Calculated properties

| Compound | Symmetry | System | Method | Remark | Result | measured |
|---|---|---|---|---|---|---|
| hafnium titanium palladium antimonide HfTi2Pd4Sb4 | I-42m, no. 121 | - | r2SCAN + SOC | The undoped crystal's own electrons and holes change the coefficient by 10 μV/K or more up to 10¹⁸ per cm³ at 600 K and up to 10¹⁹ at 900 K, and the second set's often at heavier doping and lower temperature too. Those values hang on the gap, and on giving electrons and holes the same relaxation time | undoped conductivity over relaxation time (a, 600 K) 0.0093 ×10¹⁸ per Ω m s; undoped conductivity over relaxation time (a, 900 K) 0.19 ×10¹⁸ per Ω m s; undoped conductivity over relaxation time (c, 600 K) 0.013 ×10¹⁸ per Ω m s; undoped conductivity over relaxation time (c, 900 K) 0.26 ×10¹⁸ per Ω m s | - |
| Ga2Ag2SeS3 | C2, no. 5 | - | r²SCAN | - | strongest Raman line 229 cm-1; strongest Raman line percent of area 29; strongest Raman line efficiency 1400 ×10⁻⁹ per cm per sr; total Raman efficiency 4900 ×10⁻⁹ per cm per sr; mean electronic permittivity 6.58 | - |
| YOF | P21/c, no. 14 | - | r²SCAN | - | rms displacement at 298 K (Y, a) 0.063 Å; rms displacement at 298 K (Y, b) 0.062 Å; rms displacement at 298 K (Y, c) 0.064 Å; rms displacement at 298 K (O, a) 0.082 Å; rms displacement at 298 K (O, b) 0.069 Å; rms displacement at 298 K (O, c) 0.071 Å | - |
| TiNF | Pmmn, no. 59 | temperature: 300 K | r2SCAN+rVV10 | - | median speed (heat carriers along the best direction) 4.4 km/s; median lifetime (heat carriers along the best direction) 5.3 ps | - |
| CaGd2O4 | Fd-3m | - | r²SCAN | - | nearest neighbours (Ca–O) 2.31 Å; nearest neighbours (Gd–O) 2.32 Å | - |
| Ge2SeS3 | Cm, no. 8 | CB electrons | HSE06 + SOC | - | Seebeck coefficient at 300 K (doping 1e+18 per cm³) -423 μV/K; Seebeck coefficient at 300 K (doping 1e+19 per cm³) -230 μV/K; Seebeck coefficient at 300 K (doping 1e+20 per cm³) -79 μV/K; Seebeck coefficient at 300 K (doping 1e+21 per cm³) -36 μV/K | - |
| MgZrIrAl intermetallic | F-43m, no. 216 | - | r²SCAN | - | highest polar longitudinal frequency 339 cm-1 | - |
| Bi4Se5S | C2/m, no. 12 | CB electrons | r2SCAN + SOC | The undoped crystal's own electrons and holes change the coefficient by 10 μV/K or more up to 10¹⁹ per cm³ at 300 K, up to 10²⁰ at 600 K and up to 10²⁰ at 900 K, and the second set's often at heavier doping and lower temperature too. Those values hang on the overlap, and on giving electrons and holes the same relaxation time. r2SCAN can close a real gap. HSE06 gives these bands a gap of 0.07 eV | Seebeck coefficient at 900 K (doping 1e+18 per cm³) -75 μV/K; Seebeck coefficient at 900 K (doping 1e+19 per cm³) -77 μV/K; Seebeck coefficient at 900 K (doping 1e+20 per cm³) -90 μV/K; Seebeck coefficient at 900 K (doping 1e+21 per cm³) -59 μV/K | - |
| Mn2NbO7P | Cm, no. 8 | temperature: 300 K | r2SCAN+U | - | frequency below which heat is carried (50%) 64 cm-1; frequency below which heat is carried (90%) 199 cm-1 | - |
| Sb2TeS2 | R-3m | electrons | r2SCAN + SOC | The undoped crystal's own electrons and holes change the coefficient by 10 μV/K or more up to 10¹⁹ per cm³ at 900 K, and the second set's often at heavier doping and lower temperature too. Those values hang on the gap, and on giving electrons and holes the same relaxation time. r2SCAN usually makes a gap too narrow. HSE06 gives these bands a gap of 1.08 eV | Seebeck coefficient at 600 K (doping 1e+18 per cm³) -582 μV/K; Seebeck coefficient at 600 K (doping 1e+19 per cm³) -388 μV/K; Seebeck coefficient at 600 K (doping 1e+20 per cm³) -205 μV/K; Seebeck coefficient at 600 K (doping 1e+21 per cm³) -95 μV/K | - |
| cadmium indium selenide CdIn2Se4 | I-42m, no. 121 | temperature: 600 K | r2SCAN+rVV10 | - | cubic forces at classical thermal displacements percent of harmonic 29; four phonon percent of heat carrying phonons scattering 22; tunnelling percent of conductivity 6 | - |
| Cu2BaGeSeS3 | P1, no. 1 | CB electrons | HSE06 + SOC | - | Seebeck coefficient at 900 K (doping 1e+18 per cm³) -531 μV/K; Seebeck coefficient at 900 K (doping 1e+19 per cm³) -334 μV/K; Seebeck coefficient at 900 K (doping 1e+20 per cm³) -155 μV/K | - |
| orthorhombic PdSi | - | temperature: 600 K | r²SCAN | metallic, and in good metals electrons carry most of the heat; by r2SCAN, their part is 49 W/(m K) at 300 K; the lattice part leaves out scattering by electrons, so may be too high | lattice thermal conductivity 3.1 W/(m K); isotopically pure lattice thermal conductivity 3.1 W/(m K); lattice thermal conductivity in 100 nm grains 2.4 W/(m K); lattice thermal diffusivity 1.1 mm²/s; isochoric heat capacity 2.74 MJ/(m³ K); heat capacity weighted anharmonic linewidth percent of frequency 3.7 | - |
| MgZnSeS | R3m | - | r²SCAN | signs depend on the cell's orientation | piezoelectric stress coefficient (e15) 0.10 C/m²; piezoelectric stress coefficient (e22) 0.13 C/m²; piezoelectric stress coefficient (e31) 0.11 C/m²; piezoelectric stress coefficient (e33) -0.22 C/m² | - |
| zinc molybdenum oxide ZnMo2O7 | P21, no. 4 | - | r²SCAN | signs depend on the cell's orientation | second-harmonic coefficient (d22) 2.34 pm/V; second-harmonic coefficient (d14) -0.67 pm/V; second-harmonic coefficient (d23) -0.55 pm/V; second-harmonic coefficient (d16) 0.04 pm/V | - |
| perovskite ZnGeO3 | Pnma, no. 62 | temperature: 300 K | r²SCAN | - | lattice thermal conductivity within one 100 nm grain (a) 5.2 W/(m K); lattice thermal conductivity within one 100 nm grain (b) 4.9 W/(m K); lattice thermal conductivity within one 100 nm grain (c) 4.6 W/(m K) | - |
| Ge3As4 | P-43m, no. 215 | - | r²SCAN | - | largest shear thickness coupling k2 1.9 %; largest clamped film e31f 0.37 C/m²; largest harvesting figure 0.85 GPa | - |
| CdI2-type HfSe2 | - | CB electrons | r2SCAN + SOC | The undoped crystal's own electrons and holes change the coefficient by 10 μV/K or more up to 10¹⁸ per cm³ at 600 K and up to 10¹⁹ at 900 K, and the second set's often at heavier doping and lower temperature too. Those values hang on the gap, and on giving electrons and holes the same relaxation time. r2SCAN usually makes a gap too narrow. HSE06 gives these bands a gap of 0.96 eV | Seebeck coefficient at 600 K (doping 1e+18 per cm³) -606 μV/K; Seebeck coefficient at 600 K (doping 1e+19 per cm³) -483 μV/K; Seebeck coefficient at 600 K (doping 1e+20 per cm³) -290 μV/K; Seebeck coefficient at 600 K (doping 1e+21 per cm³) -123 μV/K | - |
| NbIrSn intermetallic | F-43m, no. 216 | - | r2SCAN + SOC | The undoped crystal's own electrons and holes change the coefficient by 10 μV/K or more up to 10¹⁸ per cm³ at 600 K and up to 10¹⁹ at 900 K, and the second set's often at heavier doping and lower temperature too. Those values, of which some even have their sign reversed, hang on the gap, and on giving electrons and holes the same relaxation time. HSE06 gives these bands a gap of 1.24 eV | undoped conductivity over relaxation time (600 K) 0.0053 ×10¹⁸ per Ω m s; undoped conductivity over relaxation time (900 K) 0.14 ×10¹⁸ per Ω m s | - |
| laurionite-type SrOHI | - | free holes | HSE06 + SOC | - | highest power factor over relaxation time (300 K) 21 ×10¹⁰ W/(m K² s); highest power factor over relaxation time (600 K) 32 ×10¹⁰ W/(m K² s); highest power factor over relaxation time (900 K) 42 ×10¹⁰ W/(m K² s) | - |
| zinc beryllium telluride ZnBeTe2 | Pmc21, no. 26 | - | r2SCAN and r2SCAN+rVV10 | signs depend on the cell's orientation | ions' part of the Pockels coefficient (r33) 0.23 pm/V; ions' part of the Pockels coefficient (r23) 0.16 pm/V; ions' part of the Pockels coefficient (r51) 0.08 pm/V; ions' part of the Pockels coefficient (r42) -0.03 pm/V; ions' part of the Pockels coefficient (r13) -0.04 pm/V | - |
| strontium manganese sulfide Sr2MnS3 | Pnma, no. 62 | - | r²SCAN | - | vibrational free energy (50 K) 32 meV/atom; vibrational free energy (100 K) 28 meV/atom; vibrational free energy (200 K) 9 meV/atom; vibrational free energy (298 K) -20 meV/atom; vibrational free energy (600 K) -152 meV/atom; vibrational free energy (1000 K) -388 meV/atom | - |
| Sr3Mo2N6 | Imm2 | - | r²SCAN | - | largest shear thickness coupling k2 43.2 %; largest clamped film e31f 3.45 C/m²; largest harvesting figure 51.6 GPa | - |
| P2-NaCoO2 | P63/mmc | - | r2SCAN+U | without LO-TO splitting | highest zone-center phonon frequency 666 cm⁻¹ | NaCoO2 (alpha, three-layer hexagonal cell, R-3m): highest zone-centre phonon 586.4 cm⁻¹ (powder, 300 K, Raman) |